Calculated properties

Experiment gives SiC (phase not stated) a bulk modulus of 214 GPa (ceramic, armour-grade tile, density 3.155 g/cm3, ultrasonic). SiC (P3m1) was studied in r2SCAN, where its bulk modulus equals 215 GPa.

PdPtGeSi (#31) was studied in MACE-MPA-0 (machine-learned potential), where its formation energy equals -0.55 eV per atom.

Within MACE-MPA-0 (machine-learned potential), AlGa₅As₃Sb₃ (#156) is found to have a shear modulus (Hill average) of 27.59 GPa, a Young's modulus (Hill average) of 70.78 GPa, an elastic constant C11 of 90.44 GPa, an elastic constant C12 of 38.43 GPa, an elastic constant C13 of 28.77 GPa and an elastic constant C33 of 117.0 GPa.

GaIn₂As₂Sb (#107) was studied in PBEsol (remark: doubtful), where its density of states within about 0.2 eV of the Fermi level equals 0.570 states/eV per atom.

Within PET-OMat-S (machine-learned potential), SnAuLi₂ (#216) (remark: without LO-TO splitting) is found to have a highest zone-center phonon frequency of 325 cm⁻¹.

ordered YTa₀.₅Nb₀.₅O₄ (#5) was studied in PBEsol, where its hole mass (harmonic mean over directions) equals 1.797 m_e.

Within MACE-MPA-0 (machine-learned potential), VZrN₂ (#123) (remark: not the ground state) is found to have a volume of 10.8 Å³ per atom.

sodium lanthanum titanate (NaLaTi₂O₆) (#44) was studied in r2SCAN, where its energy relative to the P4/mmm structure equals 10.64 meV/atom.

Within r2SCAN, ordered In₀.₅Al₀.₅Sb (#115) (under uniaxial strain of +2.4% in the [001] direction) is found to have a volume of 32.5 Å³ per atom.

Within PBE, a 2D slab of PtSnS₂Se₂ (under an in-plane biaxial strain of +1.6%) is found to have a mean distance to the nearest neighbour of 2.506 Å, a height between the outermost atoms of 3.073 Å, a shortest distance from Sn to its first shell of neighbours of 2.618 Å and a longest distance from Sn to its first shell of neighbours of 2.723 Å.

Al₃VN (#221) was studied in LAK, where its net magnetic moment equals 0.20 μB per atom.

CdAu (#221) (lattice parameters set to AuZn values) was studied in PBE (remark: without LO-TO splitting), where its highest zone-center phonon frequency equals 179 cm⁻¹.

Within PBEsol, Al₂YLaO₆ (#155) is found to have a volume of 10.5 Å³ per atom.

W₂VN₃ (#187) was studied in SevenNet-0 (machine-learned potential), where its formation energy equals -0.52 eV per atom.

Within PBEsol, tungsten digermanide (WGe₂) (#139) (lattice parameters set to WSi₂ values) is found to have a mean distance to the nearest neighbour of 2.590 Å and a mean distance from the Ge site to its 10 nearest neighbours of 2.616 Å.

Within PET-MAD-S 1.6 (machine-learned potential), ordered Al₀.₇₅In₀.₂₅N (#215) (P = 1.5 GPa) (remark: without LO-TO splitting) is found to have a highest zone-center phonon frequency of 711 cm⁻¹.

Zn₄Mg₂SSe₅ (#156) (biaxial ε_∥ = -0.8%, (0001) plane) was studied in PBE, where its lattice constant a equals 4.039 Å, its lattice constant c equals 20.22 Å, its density equals 4.285 g/cm³, its mean distance to the nearest neighbour equals 2.469 Å, its shortest distance from Mg to its first shell of neighbours equals 2.530 Å and its longest distance from Mg to its first shell of neighbours equals 2.601 Å.

Experiment gives NaCl (Fm-3m) a highest zone-centre phonon of 164 cm⁻¹ (film, far-infrared transmission). Within LDA, rocksalt common salt (#225) (remark: doubtful; without LO-TO splitting) is found to have a highest zone-center phonon frequency of 202 cm⁻¹.

Within PBEsol+U, ordered Cd₀.₅Zn₀.₅S₀.₅Se₀.₅ (#160) (biaxial ε_∥ = -1%, (0001) plane) is found to have a volume of 22.8 Å³ per atom.

Within GW (G0W0@PBEsol), ordered Ge₀.₅Si₀.₅C (#156) (lattice parameters set to SnSiC₂ values) is found to have a theoretical smallest direct gap of 3.593 eV.

Zr8Mo4CN3 (P-3m1) (at 4 GPa) was studied in r2SCAN, where its change in volume equals -2.233 %.

Within PBE+D4, Zn2GaAl3O8 (Cm) (-1.5% biaxial strain in the (010) plane) (remark: doubtful) is found to have a hole mass (harmonic mean over directions) of 1.507 m_e.

Within PBE, hafnium germanate (HfGeO₄) (#65) (+5.4% [001]/[100] shear strain) is found to have an energy relative to the unstrained cell of 15.38 meV/atom and a shear stress of 7.963 GPa.

ordered CdS₀.₅Se₀.₂₅Te₀.₂₅ (#156) was studied in PBEsol, where its density equals 5.367 g/cm³, its mean distance to the nearest neighbour equals 2.576 Å, its lattice constant a equals 4.279 Å, its lattice constant c equals 14.06 Å and its mean distance from the Cd site to its 4 nearest neighbours equals 2.630 Å.